{"formula": "Sn3TiSSe7", "sg": "P3m1, trigonal", "case": "at 2 GPa", "xc": "HSE06+D3(BJ)", "calculated lowest direct bandgap [eV]": 0.890}
{"formula": "pyrite-type SiN2", "case": "(001) plane strained biaxially by -2.4%", "xc": "GFN1-xTB (tight binding)", "volume [Å³/atom]": 7.4}
{"formula": "Sn3Mg4", "sg": "Immm, orthorhombic", "case": "at 1 GPa", "xc": "GGA-PBEsol", "volume [Å³/atom]": 22.6}
{"formula": "CIN", "sg": "Pmmn", "case": "at 1.5 GPa", "xc": "r²SCAN+D3(BJ)", "remark": "without LO-TO splitting", "highest Γ-point phonon frequency [cm⁻¹]": 2222, "observed": "CIN (R3m) at ambient pressure: highest zone-centre phonon = 2172 cm⁻¹ (78 K, Raman)"}
{"formula": "NbCu2Al", "sg": "P4/mmm", "xc": "rSCAN", "remark": "doubtful", "electronic density of states near the Fermi level (within about 0.2 eV) [states/eV per atom]": 0.514, "mean carrier speed at the Fermi energy [10⁵ m/s]": 5.701}
{"formula": "Zn3Ni7", "sg": "C2/m, monoclinic", "case": "keeping the Ni7Cu3 lattice", "xc": "GGA-PBEsol", "electronic density of states near the Fermi level (within about 0.2 eV) [states/eV per atom]": 0.977, "spin polarization ratio near the Fermi energy [%]": -25.04, "maximum site-projected spin moment [Bohr magnetons]": 0.251}
{"formula": "NiCs2TeO6", "sg": "P-3m1, trigonal", "case": "at 8 GPa", "xc": "HSE", "volume [Å³/atom]": 15.6}
{"formula": "Ni3Co3NbTa", "sg": "Amm2, orthorhombic", "xc": "PET-OMat-S (machine-learned potential)", "E_f [eV/atom]": -0.27}
{"formula": "Ga2In", "sg": "I4/mmm, tetragonal", "case": "keeping the InSn2 lattice", "xc": "DFT-LDA", "electronic density of states near the Fermi level (within about 0.2 eV) [states/eV per atom]": 0.500, "mean carrier speed at the Fermi energy [10⁵ m/s]": 9.162}
{"formula": "K2Sb2Fe2O7", "sg": "P-3m1, trigonal", "xc": "PBE+U", "net magnetic moment μ [Bohr magnetons per atom]": 0.00}
{"formula": "Ni2Cu3Pt3Al2", "sg": "Pm", "case": "on the lattice of Ni2Cu3Ag3Al2", "xc": "DFT-LDA", "net magnetic moment μ [Bohr magnetons per atom]": 0.08}
{"formula": "Sc3CuO", "sg": "Cmcm", "case": "at 4.5 GPa", "xc": "r²SCAN", "a [Å]": 3.260, "length of lattice vector b [Å]": 11.14, "cell length c [Å]": 8.562, "mass per unit volume [g/cm3]": 4.581, "nearest-neighbor distance averaged over all atoms [Å]": 2.322, "shortest Cu–X distance (X in the first shell) [Å]": 2.666}
{"formula": "MnRu3", "sg": "Pmmn", "xc": "SevenNet-0 (machine-learned potential)", "Voigt–Reuss–Hill shear modulus [GPa]": 35.47, "aggregate Young's modulus Y (VRH) [GPa]": 102.0, "Poisson's ratio (Hill)": 0.439, "polycrystalline longitudinal sound velocity [km/s]": 5.400, "polycrystalline shear wave velocity [km/s]": 1.787, "θD from the mean sound velocity [K]": 255.0}
{"formula": "Zr2HfGeS8", "sg": "C222, orthorhombic", "xc": "MACE-MPA-0 (machine-learned potential)", "remark": "without LO-TO splitting", "highest Γ-point phonon frequency [cm⁻¹]": 364}
{"formula": "VTiMnO4", "sg": "Cm, monoclinic", "case": "(010) plane strained biaxially by -0.8%", "xc": "GGA-PBEsol", "remark": "doubtful: the average over energy may be far from the value at the Fermi level itself, and can even change the other way", "electronic density of states near the Fermi level (within about 0.2 eV) [states/eV per atom]": 0.404}
{"formula": "Sc2FeGa4Sn2", "sg": "I4/mmm", "case": "+0.75% biaxial strain in the (001) plane", "xc": "OFR2", "remark": "doubtful", "electronic density of states near the Fermi level (within about 0.2 eV) [states/eV per atom]": 0.258}
{"formula": "Al3Au3Zr2Sc", "sg": "Amm2, orthorhombic", "xc": "r²SCAN", "electronic density of states near the Fermi level (within about 0.2 eV) [states/eV per atom]": 0.371}
{"formula": "Zn4SeTe2S", "sg": "Cm, monoclinic", "xc": "SG4", "volume [Å³/atom]": 24.2}
{"formula": "C6H4BCl3N2Te", "sg": "C2/m, monoclinic", "xc": "v2-sregTM", "calculated energy band gap [eV]": 1.29}
{"formula": "AgCuPt6Fe2", "sg": "Cm, monoclinic", "xc": "PET-OMat-S (machine-learned potential)", "lowest zone-centre optic mode frequency (negative when imaginary) [cm⁻¹]": 53.04}
{"formula": "Ni3Tl2Se4", "sg": "Fmmm, orthorhombic", "xc": "BEEF-vdW", "E_f [eV/atom]": -0.32}
{"formula": "Al5CoIr4", "sg": "P4/mmm, tetragonal", "xc": "MN15-L", "net magnetic moment μ [Bohr magnetons per atom]": 0.06}
{"formula": "In4SSeTe4", "sg": "Cm, monoclinic", "xc": "HSE06+D3(BJ)", "remark": "doubtful: it includes the strain energy of another functional's geometry", "E_f [eV/atom]": -0.42}
{"formula": "CoNiIr", "sg": "P3m1", "xc": "r²SCAN", "electronic density of states near the Fermi level (within about 0.2 eV) [states/eV per atom]": 0.930, "mean carrier speed at the Fermi energy [10⁵ m/s]": 3.661, "spin polarization ratio near the Fermi energy [%]": -49.20, "maximum site-projected spin moment [Bohr magnetons]": 2.041}